DFT results

We ran r2SCAN on the (100) surface plane of MgZn4O5 (I-4) (thickness t = 7.2 Å) (remark: doubtful: it includes the strain energy of another functional's geometry) and found that its surface energy σ is 1.93 J m-2.
We ran PBE on the (001) surface plane of tetragonal molybdenum dioxide (thickness t = 4.8 Å) (remark: doubtful: the cells may differ in a second way, such as a distortion that only some of them made, so their differences needn't come from the stated change) and found that its average nearest-neighbor distance is 1.881 Å and its minimum interatomic distance is 1.865 Å.
We ran LDA on Sn4Se5S3 (Cm) (remark: doubtful) and found that its m_e* is 0.40 m0.
We ran PBE0@PBE on boron nitride (P-6m2) and found that its theoretical largest gap near E_F is 6.362 eV and its theoretical gap between the highest occupied and lowest unoccupied levels is 6.362 eV. Experimentally, it has an optical gap of 6.04 eV (deep-UV cryogenic micro-photoluminescence of the exciton).